{"formula": "rhombohedral B₄C", "xc": "AM05", "elastic constant C33 [GPa]": 524, "elastic constant C44 [GPa]": 138, "elastic constant C66 [GPa]": 189}
{"formula": "B20 GaPd", "xc": "HSE", "volume [A^3/atom]": 14.8, "expt.": "volume 14.68 Å³/atom (295 K, diffraction)"}
{"formula": "AsCu₄KS₄", "sg": "P2₁", "xc": "vdW-DF-cx", "volume [A^3/atom]": 18.9, "expt.": "volume 19.65 Å³/atom (293 K, diffraction)"}
{"formula": "AsCeRh", "sg": "Pnma", "xc": "r2SCAN+D3", "a-axis lattice constant [Å]": 7.568, "cell length b [Å]": 4.398, "length of lattice vector c [Å]": 7.144, "expt.": "a = 7.535, b = 4.308, c = 7.365 Å (on the paper's own axes)"}